Crystal  Symmetry  Case  measured  Functional  Remark  Result
Ga2Al4P3As3  Pm  neutral Al vacancy (V_Al) (site 1 of 4), 24-atom supercell, elemental reference states  -  PET-OMat-S+D3(BJ) (machine-learned potential)  -  defect formation energy 4.28 eV
W2Fe3Si  P63/mmc  (10-10) surface, 8.1 Å thick  -  MACE-MPA-0 (machine-learned potential)  -  γ_surf 3.08 J/m^2
Zr4FeNiAs2  Pm  -  -  BEEF-vdW  -  density of states within about 0.4 eV of the Fermi energy 0.817 states/eV per atom
CaTi2O4  Cmcm  Mn substituting for Ti, 1 in 12  -  r2SCAN  -  density of states within about 0.4 eV of the Fermi energy 0.305 states/eV per atom; spin polarization near the Fermi level -19.75 %; total spin moment m_s of the cell 3.007 Bohr magnetons; maximum site-projected spin moment 4.147 Bohr magnetons
FePt2Ni  P4/mmm  substitutional In impurity at the Ni site (In_Ni), 1/8 substitution  -  PBEsol  -  ΔE_sub 0.07 eV
Sc5Sb4S  I4/mmm  (100) surface, 8.1 Å thick  -  r2SCAN  -  density of states within about 0.2 eV of the Fermi energy 0.413 states/eV per atom
L12 PdCu3  Pm-3m  substitutional Ru impurity at the Pd site (Ru_Pd), 1/8 substitution  -  LDA  -  density of states within about 0.4 eV of the Fermi energy 0.522 states/eV per atom
Sn2PtS6  C2/m  -  -  rev-vdW-DF2  -  atomic volume 21.5 Å3/atom
Pd2In3  P-3m1  substitutional vanadium impurity at the In site (6-fold site), 1/18 substitution  -  HISS  -  density of states within about 0.4 eV of the Fermi energy 0.233 states/eV per atom; spin polarization near the Fermi level 1.73 %; total spin moment m_s of the cell 2.939 Bohr magnetons; maximum site-projected spin moment 2.735 Bohr magnetons
MoCo3Si5  I-4m2  -  -  r2SCAN+rVV10  -  density of states within about 0.4 eV of the Fermi energy 0.276 states/eV per atom
ordered Pt3Ge1.5Si0.5  C2/m  -  -  HSE06  -  density of states within about 0.4 eV of the Fermi energy 0.290 states/eV per atom
cubic BZO  -  substitutional Cr impurity at the Zr site (Cr_Zr), 25% Cr doping  -  PBEsol+SOC  -  total spin moment m_s of the cell 2 Bohr magnetons; maximum site-projected spin moment 1.924 Bohr magnetons; largest magnitude of the atomic orbital moment μ_L 0.173 Bohr magnetons
Mo2Rh3Co3  P-6m2  -  -  r2SCAN+rVV10  -  density of states within about 0.4 eV of the Fermi energy 0.667 states/eV per atom; spin polarization near the Fermi level -1.02 %; maximum site-projected spin moment 1.428 Bohr magnetons
HfNb2C3  P-3m1  (10-10) surface, 8.3 Å thick  -  MS-PBEl  -  workfunction 4.08 eV
L12 TmIn3  -  -  band gap = 0 eV (metallic, no gap)  r2SCAN  -  theoretical band gap E_g 0.00 eV
K4HClBr2  P2/m  substitutional O impurity at the Cl site (O_Cl), 1/4 substitution  -  MACE-MPA-0 (machine-learned potential)  -  ΔE_sub 1.31 eV
4H-niobium(IV) selenide  -  substitutional Sn impurity at the Nb site (Sn_Nb) (site 1 of 3), 1/16 substitution  -  r2SCAN+D3(BJ)  doubtful: the cells may differ in a second way, such as a distortion that only some of them made, so their differences needn't come from the stated change  density of states within about 0.4 eV of the Fermi energy 0.630 states/eV per atom
Ag5Cu3  C2/m  (100) surface, 9.0 Å thick  -  HSE06  -  density of states within about 0.2 eV of the Fermi energy 0.222 states/eV per atom
Ti2WAl  Fm-3m  -  -  HSE06  doubtful: it includes the strain energy of another functional's geometry  formation energy -0.27 eV atom⁻¹
TlSbTeO6  P312  -  -  DD-r2SCANH+SOC  -  theoretical widest band gap in the vicinity of the Fermi level 4.184 eV; theoretical E_LUMO − E_HOMO 4.184 eV
WRhCo2  Amm2  neutral Co vacancy (V_Co) (site 3 of 3), 32-site supercell  -  HSE03  -  density of states within about 0.4 eV of the Fermi energy 0.449 states/eV per atom; spin polarization near the Fermi level 9.21 %; total spin moment m_s of the cell 17.89 Bohr magnetons; maximum site-projected spin moment 1.786 Bohr magnetons
magnesium boronitride (Mg3BN3)  P4/mmm  (110) surface, 8.7 Å thick  -  HISS  -  theoretical band gap E_g 2.11 eV
Mg2GeO4  Pbam  neutral Mg vacancy, 28-atom cell  -  PBEsol  doubtful: this method may have relaxed the cell to another structure than the given one  maximum site-projected spin moment 0.310 Bohr magnetons
Ba4Ag2O  P21/m  (010) surface, 11.7 Å thick  -  HSE06  -  workfunction 2.31 eV